Simulation summary

When Fe$_{6}$CoPtPd$_{2}$Ni$_{2}$ in Cm, No. 8 is calculated with r2SCAN, the density of states within about 0.4 eV of the Fermi level is 0.657 states/eV per atom, the spin polarisation near the Fermi level is -61.94 % and the largest spin moment on one atom is 3.098 μB. When the (110) face of Nb$_{3}$Al$_{8}$ in C2/m, No. 12 (3.5 Å slab) is calculated with PBE, the mean distance to the nearest neighbour is 2.658 Å, the distance between the film's outermost nuclei is 2.578 Å and the shortest distance between two atoms is 2.650 Å. We ran PBE on a bromine-on-tellurium substitution (Br$_{\mathrm{Te}}$) in a sheet of GaTe (1/18 substitution) and found that its work function is 3.96 eV. When SrSnP in P4/nmm is calculated with optB88-vdW, the density of states within about 0.4 eV of the Fermi level is 0.275 states/eV per atom. When the (11-20) surface of CdHgZnS3 in P3m1 (8.2 Å film) is calculated with HSE06@PBE, the theoretical smallest direct gap is 2.300 eV. When an indium-on-tungsten substitution (In$_{\mathrm{W}}$) (site 3 of 4) in W$_{4}$S$_{5}$Se$_{3}$ in Pm, No. 6 (12.5% In doping) is calculated with PBEsol (remark: doubtful: the moment doesn't fit the electron count, so bands are partly filled on this k-mesh), the theoretical widest gap near the Fermi level is 0.336 eV and the theoretical gap between filled and empty levels is 0.000 eV. When a neutral O interstitial in Pb4SnS4Te in Cm (30-atom cell, from the pure elements) is calculated with PBE (remark: doubtful: it includes the strain energy of another functional's geometry), the formation energy is -0.19 eV. When wurtzite GaP in P63mc is calculated with SevenNet-l3i5+D3(BJ) (machine-learned potential), the formation energy is -0.39 eV per atom. In the lab, GaP (F-43m) shows a formation enthalpy of -103 kJ/mol (from red phosphorus, at 298 K, by solution calorimetry in liquid tin). We ran GLLB-SC on a gallium-on-aluminum substitution (Ga$_{\mathrm{Al}}$) in In$_{2}$AlN$_{3}$ in P3m1, No. 156 (1/4 substitution) and found that its theoretical widest gap near the Fermi level is 1.007 eV and its theoretical gap between filled and empty levels is 1.007 eV. We ran PBE+D4 on Cd$_{2}$Hg$_{3}$Zn$_{3}$S$_{8}$ in P3m1, No. 156 and found that its theoretical widest gap near the Fermi level is 0.283 eV and its theoretical gap between filled and empty levels is 0.283 eV. When LiGaSe$_{2}$ in P$\bar{4}$m2, No. 115 is calculated with PBEsol, the theoretical band gap is 1.27 eV. In experiments on LiGaSe2 (Pna21), the band gap is 3.66 eV (at 80 K, from the optical absorption edge, on a single crystal). We ran WC on a neutral Ba vacancy (9-fold site) in orthorhombic BaSi2 in Pnma (24-atom cell) (remark: doubtful) and found that its net spin moment of the cell is 0.047 μB. We ran PBE on Nb4PBr in P4mm and found that its theoretical band gap is 0.00 eV. When a neutral missing tin atom (v$_{\mathrm{Sn}}$) in ilmenite CdSnO$_{3}$ in R$\bar{3}$, No. 148 (30-atom supercell) is calculated with PBE, the mean outward shift of the defect site's first shell of neighbours is 0.237 Å and the largest shift of a host atom is 0.303 Å. When a germanium-on-gallium substitution (Ge$_{\mathrm{Ga}}$) (site 4 of 5) in Ga$_{5}$As$_{2}$Sb$_{3}$ in R3m, No. 160 (20% Ge doping) is calculated with TPSS, the density of states within about 0.4 eV of the Fermi level is 0.266 states/eV per atom. We ran rVV10 on an ultrathin sheet of TiVTe$_{4}$ in P2/m, No. 10 (layer count 1) and found that its magnetic moment is 0.24 μB per atom.